First-principles data

## WReS2Te2 (Cm), P = 2 GPa
HSE06+D3(BJ) results
density of states within about 0.4 eV of the Fermi level: 0.114 states/eV per atom

## CaNiO (P42/mmc)
HSE results
lowest optical phonon at the zone centre (negative if imaginary): 87.49 cm⁻¹

## C3H5N9 (P-1), P = 3 GPa
r2SCAN+D3(BJ)-ATM results
remark: doubtful
hole mass (harmonic mean over directions): 4.426 m_e

## L12 Cu3Au (Pm-3m)
GGA-PBEsol results
density of states within about 0.2 eV of the Fermi level: 0.289 states/eV per atom
shear modulus (Hill average): 54.71 GPa
Young's modulus (Hill average): 148.1 GPa
elastic constant C11: 210.9 GPa
elastic constant C12: 146.8 GPa
elastic constant C44: 78.24 GPa
lab value: C11 190.7 GPa (single crystal), C12 138.3 GPa (fcc, single crystal, ordered), C44 66.3 GPa (single crystal); Cu3Au (fcc, Fm-3m): Young's modulus 114.74 GPa (polycrystal)

## SbNS2Cl6 (Immm)
HSE06+D3 results
lattice constant a: 7.167 Å
lattice constant b: 8.043 Å
lattice constant c: 9.497 Å
density: 2.503 g/cm³
mean distance to the nearest neighbour: 2.106 Å
lab value: a = 7.07, b = 7.976, c = 9.299 Å (diffraction, on the paper's own axes)

## NbW5Mo (Fmm2), under biaxial strain of +1.5% in the (001) plane
HSE results
volume: 16.3 Å³ per atom

## Co2NiIn3 (I4/mmm), I4/mmm-type order, 56% pairs of dissimilar atoms
PBEsol+SOC results
computed band gap: 0.00 eV

## Co3Ni (P-6m2), P = 4 GPa
PBEsol+DMFT results
largest lasting moment of a d shell in the paramagnet: 0.717 μB
largest instantaneous moment of a d shell: 1.592 μB
mass enhancement of the quasiparticles: 2.034